Calculated properties

- DyMnSb2 (space group P4/nmm, no. 129): PET-OMat-S (machine-learned potential) volume 23.7 Å³/atom
- TiNbMoCu (space group Pmmm, no. 47), +1.5% biaxial strain parallel to (001): PBEsol volume 15.4 Å³/atom
- Ba3SSe2 (space group P-3m1, no. 164), -1% biaxial strain parallel to (11-20): MACE-MPA-0 (machine-learned potential) volume 35.5 Å³/atom
- MgCdCo2Ni2In2 (space group P-4m2, no. 115), at 2 gigapascals: r²SCAN (remark: doubtful) volume 14.7 Å³/atom
- NaGeO (space group I4/mmm, no. 139): PBEsol volume 16.2 Å³/atom
- Cu6Si (space group R-3m, no. 166): r²SCAN volume 11.6 Å³/atom
- C14H4Br10 (space group P-1, no. 2), at 2 gigapascals: rVV10 volume 15.7 Å³/atom [measured: C14H4Br10 (P-1) at ambient pressure: volume 17.65 Å³/atom (273 K, diffraction)]
- Nb2WSi3C6 (space group P3m1, no. 156): PET-OMAD-S (machine-learned potential) volume 11.9 Å³/atom
- Ti4InN2S (space group P-6m2, no. 187), +1.2% biaxial strain parallel to (11-20): r²SCAN volume 13.5 Å³/atom
- CoFeAl (space group I4mm, no. 107): PBEsol volume 11.4 Å³/atom
- TaPd2Au (space group I4/mmm, no. 139): LDA volume 15.2 Å³/atom
- V6MnRu (space group P4/mmm, no. 123): SevenNet-0 (machine-learned potential) volume 13.0 Å³/atom
- HfZrMo2Si2 (space group Pmn2_1, no. 31): r2SCAN+SOC volume 16.6 Å³/atom
- SnZn5Te6 (space group P3m1, no. 156): SevenNet-l3i5 (machine-learned potential) volume 31.6 Å³/atom
- BaCuAg2In (space group I4mm), -1.5% uniaxial strain along [001]: PBEsol volume 23.4 Å³/atom
- TaTiNbMo3 (space group P2/m, no. 10): PET-MAD-S 1.6 (machine-learned potential) volume 16.6 Å³/atom
- Fe2AuNi4 (space group Imm2, no. 44): r²SCAN volume 12.0 Å³/atom
- YSc2In2N5 (space group Imm2, no. 44): MACE-MPA-0 (machine-learned potential) volume 12.8 Å³/atom
- CrNi4 (space group I4/m): MEAM (force field) volume 11.1 Å³/atom
- Cs2SH2Br4 (space group I4/mmm, no. 139): PET-MAD-S 1.6 (machine-learned potential) volume 32.7 Å³/atom
- WV3O8 (space group Cmmm): r²SCAN volume 10.3 Å³/atom
- Pt4In3Tl (space group Fmmm, no. 69): r²SCAN volume 18.1 Å³/atom
- AuMnZrS4 (space group Imma, no. 74): r²SCAN volume 20.6 Å³/atom
- Ag8CuSn3 (space group P3m1, no. 156), at 1 gigapascals: rVV10 volume 20.0 Å³/atom
- ZrVCu2Ge4 (space group P4mm, no. 99): SOGGA volume 14.7 Å³/atom
- MgZr2Mo (space group P4/mmm, no. 123): r²SCAN volume 20.6 Å³/atom
- NiRu7 (space group P-6m2, no. 187), -0.5% biaxial strain parallel to (10-10): PBEsol volume 12.9 Å³/atom
- ScRe5 (space group C2/m, no. 12): r²SCAN volume 15.3 Å³/atom
- GaBN2 (space group P3m1), +2% biaxial strain in the (0001) plane: LDA volume 8.7 Å³/atom
- Sc4Sb3Se (space group Cmmm, no. 65): vdW-DF3-opt2 volume 23.7 Å³/atom
- Nb5C4N (space group R-3m, no. 166): HSE06 volume 10.9 Å³/atom
- Ta2Co (space group I4/mcm, no. 140): SevenNet-0 (machine-learned potential) volume 15.6 Å³/atom [measured: volume 15.49 Å³/atom (diffraction)]